DFT results

We ran SevenNet-l3i5 (machine-learned potential) on NaLiZnO2 [I4mm] (at 7.5 GPa) and found that its atomic volume is 11.7 A^3/atom.
When PbZrO₃ (lead zirconium oxide) [Amm2, no. 38] (-1% (010) biaxial strain) is calculated with PET-OMat-S (machine-learned potential), the atomic volume is 14.8 A^3/atom. As measured, unstrained PbZrO3 (Amm2) has a volume of 14.36 Å³/atom (diffraction).
We ran r2SCAN on phenacite-type Ge₃N₄ and found that its atomic volume is 12.3 A^3/atom.
We ran r2SCAN on ordered Mg₀.₃₇₅Zn₀.₂₅Cd₀.₃₇₅Se [Pm, no. 6] and found that its atomic volume is 26.3 A^3/atom.
When Pb₃STe₂ [I4/mmm, no. 139] (+0.8% (001) biaxial strain) is calculated with PET-OMat-S (machine-learned potential), the atomic volume is 33.2 A^3/atom.
When B₂S₂Te [I4₁md, no. 109] (1.5 GPa) is calculated with PET-OMat-S (machine-learned potential), the atomic volume is 16.7 A^3/atom.
When ordered Ga₀.₄Al₀.₆As [R3m, no. 160] is calculated with PBEsol, the atomic volume is 22.8 A^3/atom.
When Na2Ag3Cl5 [C2/m] is calculated with SevenNet-l3i5 (machine-learned potential), the atomic volume is 22.6 A^3/atom.
When SnPb3Se3Te [Pm] is calculated with rev-vdW-DF2, the atomic volume is 30.4 A^3/atom.
We ran PBEsol on GaAl₂As₃ (gallium aluminum arsenide) [I4̄m2, no. 119] (uniaxially strained by -1% along [001]) and found that its atomic volume is 22.8 A^3/atom.
We ran MACE-MPA-0 (machine-learned potential) on Co3S4 [Fd-3m] (-1.5% uniaxial strain along [001]) and found that its atomic volume is 14.2 A^3/atom. When unstrained Co3S4 (Fd-3m) is measured, the volume is 14.91 Å³/atom (diffraction).
We ran PBE on Bi₂ScAlO₆ (bismuth scandium aluminum oxide) [P4/mmm, no. 123] and found that its atomic volume is 12.3 A^3/atom.
We ran GFN1-xTB (tight binding) on Ti9Nb [P-6m2] and found that its atomic volume is 17.2 A^3/atom.
We ran PET-OMAD-S+D3(BJ) (machine-learned potential) on NaAsSSe [R3m, no. 160] and found that its atomic volume is 20.3 A^3/atom.
We ran PET-OMat-S (machine-learned potential) on Na₂MoO₃ (sodium molybdenum oxide) [C2/m, no. 12] (remark: doubtful: it relaxed to a cell whose proportions differ from the given one's by over 8%) and found that its atomic volume is 12.2 A^3/atom.
We ran LDA on intermetallic Ti₂Ga [P6₃/mmc, no. 194] (7.5 GPa) and found that its atomic volume is 14.3 A^3/atom. As measured, Ti2Ga (P63/mmc) at ambient pressure has a volume of 16.15 Å³/atom (diffraction).
We ran PET-OMat-S (machine-learned potential) on fluorite HfH₂ and found that its atomic volume is 8.8 A^3/atom. When HfH2 (I4/mmm) is measured, the volume is 8.77 Å³/atom (diffraction).
We ran LDA on TiO2 [P42/nmc] and found that its atomic volume is 9.4 A^3/atom. Measurements on TiO2 (P42/mnm) find a volume of 10.39 Å³/atom (diffraction).
When WMoSSe3 [P3m1] (-2% biaxial strain in the (0001) plane) is calculated with PBE+D3(BJ), the atomic volume is 18.5 A^3/atom.
We ran MACE-MPA-0+D3(BJ) (machine-learned potential) on GaVO4 [Cmmm] and found that its atomic volume is 10.1 A^3/atom.
When NbReB (niobium rhenium boride) [Fmmm, no. 69] (uniaxially strained by +1.5% along [001]) is calculated with SevenNet-l3i5 (machine-learned potential), the atomic volume is 12.7 A^3/atom.
When TiSiC₂ [Pm, no. 6] is calculated with PET-OMat-S (machine-learned potential), the atomic volume is 11.9 A^3/atom.
We ran PBEsol on intermetallic WMo₂ [Fmmm, no. 69] (uniaxially strained by +1.5% along [001]) and found that its atomic volume is 15.5 A^3/atom.
When Hf₃Cr₃CN₅ [P3m1, no. 156] is calculated with PET-OMat-S (machine-learned potential), the atomic volume is 10.4 A^3/atom.